Computed values

SnS2 (tin disulfide) [P2_1/c, #14], -2% biaxial strain in the (100) plane / HSE06+D3 / theoretical bandgap energy: 3.06 eV [measured: unstrained SnS2 (2H polytype, hexagonal layered, P-3m1): band gap = 2.48 eV (single crystal, 0 K, FTIR optical absorption)]
tetragonal indium monotelluride [I4/mcm, #140] / BEEF-vdW / volume per atom: 35.3 Å³ per atom [measured: InTe (Fm-3m): volume = 29.22 Å³/atom (diffraction)]
TiNbSnS6 [P-31c, #163], on the lattice of HfNbSnS6 / rev-vdW-DF2 (remark: doubtful: the average over energy may be far from the value at the Fermi level itself, and can even change the other way) / electronic DOS in a window of about ±0.4 eV centered on the Fermi energy: 0.277 states/eV per atom
TiPdSi [P6_3mc, #186] / GGA-PBEsol / theoretical bandgap energy: 0.00 eV
C5H4N2O3S2 [P-1, #2], at 2 GPa / HSE06+D3 / distance from N to its farthest first-shell neighbor: 1.023 Å / ΔV/V0: -9.440 %
Pb5MgSe3S3 [P4/mmm, #123] / r²SCAN / bulk modulus B0: 51 GPa
Hf3TiRu2 [Amm2, #38] / BLYP / electronic DOS in a window of about ±0.2 eV centered on the Fermi energy: 0.913 states/eV per atom
Sc2TeSe [Cm, #8] / r²SCAN / ρ: 5.303 g/cc / average nearest-neighbor distance: 2.780 Å / lattice parameter a: 13.54 Å / unit-cell edge length b: 7.807 Å / lattice parameter c: 8.345 Å / lattice angle β of the conventional cell: 122.6 degrees